orthorhombic Mn-Al-Ga compound Mn₂Al₅Ga (Pnnm) | r2SCAN meta-GGA | largest atomic spin magnetic moment 1.150 μB
monoclinic LiVTiSe₄ (lithium vanadium titanium selenide) (Cm), (010) facet, 3.5-Å-thick slab | r2SCAN meta-GGA | largest atomic spin magnetic moment 1.456 μB
(100)-oriented tetragonal Br5 Cs2 Mo1 O1 surface (I4mm), 15.0-Å-thick slab | DFT (PBEsol) | largest atomic spin magnetic moment 0.435 μB
Cs2RhF4Cl2 (I4/mmm), (100) surface, 6.9 Å film | r2SCAN meta-GGA | largest atomic spin magnetic moment 0.655 μB
Ca2MnBr6 (C2/m), sheet, 1 layer | PBEsol+SOC | largest atomic spin magnetic moment 4.421 μB | maximum absolute local orbital moment 0.010 μB
Mn6Co5Pt (Immm), (001) surface, 12.1 Å film | HSE06 hybrid DFT | largest atomic spin magnetic moment 4.018 μB
MgAgAs-type TiPtGe, sodium on the germanium site (NaGe), 1-in-8 replacement | AM05 | largest atomic spin magnetic moment 0.252 μB
fergusonite gadolinium niobate | MS-PBEl | largest atomic spin magnetic moment 6.815 μB
Sn2F3Cl (P213), Se substituting for Cl, 1 in 4 | r2SCAN meta-GGA (remark: doubtful) | largest atomic spin magnetic moment 0.467 μB
Cl3 H1 Mn1, two-dimensional structure | DFT (PBEsol) | largest atomic spin magnetic moment 4.433 μB
rhombohedral Na₂Mn₃Cl₈ (sodium manganese chloride) (R3̄m) | LDA+U | largest atomic spin magnetic moment 4.573 μB
monoclinic FrVTe₂ (francium vanadium telluride) (C2/c), (001) facet, 8.5-Å-thick slab | HSE06 hybrid DFT | largest atomic spin magnetic moment 2.268 μB
Sr2InReO6 (P21/c), (010) surface, 8.6 Å film | BLYP | largest atomic spin magnetic moment 1.348 μB
(100)-oriented tetragonal Ca2 Cu1 Fe1 O3 Se1 surface (P4/nmm), 3.8-Å-thick slab | HSE03 | largest atomic spin magnetic moment 3.796 μB
tetragonal dysprosium oxychloride | DFT (PBEsol) | largest atomic spin magnetic moment 4.815 μB; vs lab value: ordered moment 10.1 μB (tetragonal PbFCl-type, for Dy, 3.5 K, powder neutron diffraction)
tetragonal Ni1 O4 Sb1 (I4₁md) | HSE06 hybrid DFT | largest atomic spin magnetic moment 1.175 μB
(110)-oriented cubic Mg-Mn-Au compound MgMnAu₂ surface (Fm3̄m), 4.5-Å-thick slab | r2SCAN meta-GGA (remark: doubtful: the result may have an error that comes from the set-up or the analysis) | largest atomic spin magnetic moment 4.411 μB
monoclinic Co1 La1 Na1 O6 W1 (P2₁/m) | r2SCAN meta-GGA | largest atomic spin magnetic moment 2.632 μB
ilmenite nickel titanate (R3̄) | PBEsol+U (remark: not the ground state) | largest atomic spin magnetic moment 1.787 μB; vs lab value: ordered moment 2.2 μB (trigonal, for Ni, 4.2 K)
orthorhombic Cu2 S3 Si1 (Cmc2₁), cobalt on the silicon site (CoSi), 16.7% Co substitution | HSE06 hybrid DFT | largest atomic spin magnetic moment 2.186 μB
monoclinic F5 Li2 Mo1 O1 (Cm) | LMBJ | largest atomic spin magnetic moment 1.028 μB
orthorhombic CuTa₂O₆ (copper(II) tantalate) (Immm) | TASK | largest atomic spin magnetic moment 0.652 μB
orthorhombic UIrSi (uranium iridium silicide) (Pnma), neutral interstitial helium atom (Heᵢ), calculated in a cell of 24 atoms | PBEsol+D3(BJ) (remark: doubtful: the result may have an error that comes from the set-up or the analysis) | largest atomic spin magnetic moment 1.128 μB
(100)-oriented monoclinic Cu2 Ge3 O8 surface (C2/m), 9.6-Å-thick slab | r²SCAN+D3(BJ) (remark: not the ground state) | largest atomic spin magnetic moment 0.705 μB
(101̄0)-oriented hexagonal CmCl₃ surface (P6₃/m), 19.1-Å-thick slab | DFT (PBEsol) | largest atomic spin magnetic moment 6.676 μB
orthorhombic V₂Cr₂GaSe₈ (vanadium chromium gallium selenide) (Imm2), (110) facet, 5.0-Å-thick slab | r2SCAN meta-GGA | largest atomic spin magnetic moment 3.033 μB | mean density of states in a window of roughly ±0.2 eV centred on E_F 0.285 states/eV per atom | spin polarisation near the Fermi level 100 %
rhombohedral InNiO₃ (indium nickel oxide) (R3c) | HISS | largest atomic spin magnetic moment 1.286 μB
CsNiI3 (P63/mmc), (10-10) surface, 20.5 Å film | r²SCAN+rVV10 (remark: not the ground state) | largest atomic spin magnetic moment 1.433 μB
CaFeIrP2 (I-4m2), (100) surface, 3.9 Å film | DFT (PBEsol) (remark: doubtful: the cells may differ in a second way, such as a distortion that only some of them made, so their differences needn't come from the stated change) | largest atomic spin magnetic moment 1.887 μB
triclinic Cu3 Ge5 K2 O14 (P1̄), neutral oxygen vacancy (VO) (site 1 of 7), calculated in a cell of 48 atoms | r2SCAN meta-GGA | largest atomic spin magnetic moment 0.693 μB
monoclinic HfVO₄ (hafnium vanadium oxide) (C2/m), (100) facet, 6.0-Å-thick slab | TASK | largest atomic spin magnetic moment 1.106 μB
orthorhombic V₂NbMoTe₈ (vanadium niobium molybdenum telluride) (Pmm2), manganese on the vanadium site (Mn_V) (site 1 of 2), 1-in-4 replacement | rVV10 (remark: doubtful: the cells may be in different spin or electronic states, so their differences needn't come from the stated change) | largest atomic spin magnetic moment 2.623 μB